Within r2SCAN+rVV10, tetragonal PbSnO$_2$ (space group P4/nmm) is found to have a bulk modulus B of 39 GPa.
Within PET-OMat-S (machine-learned potential), spinel tritin tetranitride (space group Fd$\bar{3}$m) is found to have a H$_V$ (empirical estimate) of 14.26 GPa, a longitudinal wave speed c$_L$ in a polycrystal of 6.247 km s⁻¹, a shear sound speed (polycrystalline) of 3.628 km s⁻¹ and a Debye temperature (elastic) of 501.8 K. As measured, it has a Vickers hardness of 11 GPa (load 1 N).
Within MACE-MPA-0 (machine-learned potential), tetragonal IrPd$_2$NiGe$_2$ (space group P$\bar{4}$m2) ([100] axis strained uniaxially by +2.4%) is found to have an E(ε) − E(0) of 1.525 meV atom⁻¹ and a longitudinal stress in uniaxial tension (+) or compression (−) of 1.402 GPa.
tetragonal Fe$_4$CoPt$_5$ (space group P4/mmm) (-2.25% [100] uniaxial strain, lateral dimensions fixed) was studied in DFT-PBEsol, where its net spin moment equals 1.49 μB/atom.
MgMn3Se4 (space group P-4m2) was studied in DFT-PBEsol, where its mass density equals 4.396 g/cm³, its average distance from each atom to its closest neighbor equals 2.482 angstrom, its length of lattice vector a equals 4.063 angstrom, its unit cell dimension c equals 11.55 angstrom and its mean Se-site bond distance (CN = 4) equals 2.493 angstrom.
Within DFT-PBEsol, tetragonal HfZr$_3$O$_8$ (space group P$\bar{4}$m2) (-1.6% (001) biaxial strain) is found to have a calculated band-gap energy of 4.19 eV.
Within DFT-PBE, orthorhombic Zn$_5$SSe$_3$Te (space group Imm2) (-1.6% (001) biaxial strain) (remark: doubtful) is found to have an average electronic part of the relative permittivity of 7.455 and a polarization-averaged long-wavelength refractive index of 2.730.
trigonal Ta$_2$NbP$_3$ (space group P$\bar{3}$m1) was studied in DFT-PBEsol, where its bulk modulus B equals 193 GPa.
Within WC, monoclinic Ge$_3$Sn$_3$N$_8$ (space group Pm) is found to have a calculated smallest valence-to-conduction band gap at the same k-point of 0.509 eV.
Within DFT-PBEsol, tetragonal SrAg$_2$Si$_2$ (space group I4/mmm) is found to have an average volume per atom of 19.5 Å³/atom. Experiment gives SrAg2Si2 (I4/mmm) a volume of 20.11 Å³/atom (diffraction).
ScTaH2 (space group Pmmm) (+1.5% biaxial strain in the (001) plane, other dimensions held) was studied in DFT-PBEsol, where its average distance from each atom to its closest neighbor equals 1.938 angstrom, its shortest bond length from Ta to its first coordination sphere equals 1.915 angstrom and its d$_{max}$ from Ta to its first coordination shell equals 1.915 angstrom.
orthorhombic lithium orthoarsenate (space group Pmn2$_1$) (+2.4% [001] uniaxial strain, lateral dimensions fixed) was studied in PET-OMAD-S (machine-learned potential), where its E(ε) − E(0) equals 2.315 meV atom⁻¹ and its longitudinal stress in uniaxial tension (+) or compression (−) equals 2.844 GPa.
Within HSE06@PBE, Na5LiS6 (space group Amm2) (at 0.5 GPa) is found to have a calculated smallest valence-to-conduction band gap at the same k-point of 2.703 eV.
Within rev-vdW-DF2, orthorhombic Sn$_2$SbS$_2$Cl$_3$ (space group Cmc2$_1$) is found to have a calculated band-gap energy of 0.82 eV.
AlGa3B4N4P4 (space group P-6m2) (+2% biaxial strain in the (0001) plane) was studied in HSE06@PBE, where its calculated smallest valence-to-conduction band gap at the same k-point equals 0.877 eV.
Within WC, ZnMg (space group P4/mmm) is found to have an average volume per atom of 17.1 Å³/atom.
Within DFT-PBEsol, orthorhombic Ba$_4$Mg$_2$In$_2$Si$_3$Ge (space group Fmm2) ([001] axis strained uniaxially by -0.5%) is found to have a length of lattice vector a of 9.156 angstrom, a b of 9.887 angstrom, a unit cell dimension c of 15.75 angstrom, a mass density of 4.587 g/cm³, an average distance from each atom to its closest neighbor of 2.938 angstrom and a shortest bond length from Ba to its first coordination sphere of 3.582 angstrom.
Within B3LYP, wurtzite gallium mononitride (space group P6$_3$mc) is found to have a calculated band-gap energy of 3.45 eV. Experiment gives it a band gap of 3.39 eV (2H, direct).
Within DFT-r2SCAN, L12 ScIr$_3$ is found to have a polycrystalline Poisson's ratio ν (Hill average) of 0.298, a longitudinal wave speed c$_L$ in a polycrystal of 5.024 km s⁻¹, a shear sound speed (polycrystalline) of 2.694 km s⁻¹ and a Debye temperature (elastic) of 362.1 K.
Within DFT-PBE, HfRuN2 (space group P4/mmm) is found to have a DOS near E$_F$ (about ±0.2 eV) of 0.671 states/eV per atom, an average electron speed at the Fermi level of 3.368 10⁵ m/s, a spin polarization near E$_F$ of -39.11 % and a max. atomic spin moment m$_s$ of 0.480 μ_B.
Within DFT-PBE, tetragonal tin difluoride (space group P4$_1$2$_1$2) (+2% (110) biaxial strain) is found to have a strain perpendicular to the (110) plane of -0.179 %.
Within PET-OMAD-S+D3(BJ) (machine-learned potential), CsLuS2 (space group P63/mmc) (-3% biaxial strain in the (0001) plane) is found to have an average volume per atom of 24.4 Å³/atom.
Within PBE+D3(BJ), SnSiO4 (space group P2) is found to have a directionally averaged hole effective mass (harmonic mean) of 4.389 m0.
Within DFT-PBE, Cu3In2AlO6 (space group C2/m) (+3% uniaxial strain along [001]) is found to have an E(ε) − E(0) of 3.315 meV atom⁻¹ and a longitudinal stress in uniaxial tension (+) or compression (−) of 2.943 GPa.
Within PET-OMAD-S (machine-learned potential), WCrO6 (space group Cmm2) (+3.6% shear strain between [010] and [001]) is found to have an E(ε) − E(0) of 2.491 meV atom⁻¹ and a σ$_{shear}$ of 1.711 GPa.
Within optB88-vdW, hexagonal CdSnS$_2$ (space group P$\bar{6}$m2) is found to have a ΔE$_f$ of -0.46 eV per atom.
Within PET-OMAD-S (machine-learned potential), zinc-blende cadmium(II) telluride (ε$_{biax}$ = +1.5% in the (001) plane, all other strains zero) (remark: without LO-TO splitting) is found to have a highest Γ-point phonon frequency of 136 cm^-1. Experimentally, unstrained CdTe (F-43m) has a highest zone-centre phonon of 141 cm⁻¹ (Raman scattering).
orthorhombic Na$_3$CoNiO$_4$ (space group Cmcm) was studied in PBE+U, where its net spin moment equals 0.22 μB/atom.
orthorhombic InAl$_3$P$_2$As$_2$ (space group Pmm2) (under 1 GPa) was studied in GLLB-SC, where its calculated band-gap energy equals 2.07 eV.
orthorhombic Ta$_2$WMo$_3$ (space group Amm2) was studied in PBE+SOC, where its DOS near E$_F$ (about ±0.2 eV) equals 0.511 states/eV per atom.
Within GFN1-xTB (tight binding), trigonal Ga$_3$P$_2$As (space group P3m1) ([0001] axis strained uniaxially by +0.75%) is found to have a frequency of the lowest Γ-point optical mode (negative values denote imaginary frequencies) of 54.65 cm^-1.
Within PBE+D3(BJ), 1T-titanium(IV) selenide (space group P$\bar{3}$m1) (+0.5% (0001) biaxial strain) is found to have a DOS near E$_F$ (about ±0.2 eV) of 0.310 states/eV per atom, an average electron speed at the Fermi level of 4.089 10⁵ m/s, an E(ε) − E(0) of 0.277 meV atom⁻¹ and an average of the two in-plane principal stresses (tension taken as positive) of 0.658 GPa.